First-principles data

At the r2SCAN+rVV10 level, BaGaO2F [P4/mmm] shows a calculated bandgap energy of 1.71 eV. In the lab, bulk ScN (Fm-3m) shows a band gap of 0.9 eV. According to HSE03, a (001) slab of B1 ScN (6.8 Å film) has a calculated bandgap energy of 1.01 eV. Experimentally, ZnSnO3 (R-3) has an optical gap of 3.7 eV (at an unstated temperature, by optical absorption). At the r2SCAN level, ilmenite-type ZnSnO3 shows a calculated bandgap energy of 2.21 eV. In experiments on bulk AsI3 (R-3), the band gap is 2.31 eV (90 K, indirect, optical absorption). At the HSE06+D3(BJ) level, a 2D form of AsI3 [P-31m] (4 layers) shows a calculated bandgap energy of 2.62 eV.